Computed values

rutile HfO2 in P42/mnm, -1.5% biaxial strain in the (001) plane / DFT-LDA (remark: without LO-TO splitting) / highest-frequency Γ mode without LO–TO splitting: 852 1/cm [measured: unstrained HfO2 (P21/c): highest zone-centre phonon 773 cm⁻¹ (Raman scattering)]
tellurium-I / r2SCAN meta-GGA (remark: without LO-TO splitting) / highest-frequency Γ mode without LO–TO splitting: 142 1/cm [measured: highest zone-centre phonon 142 cm⁻¹ (crystalline tellurium, Raman scattering)]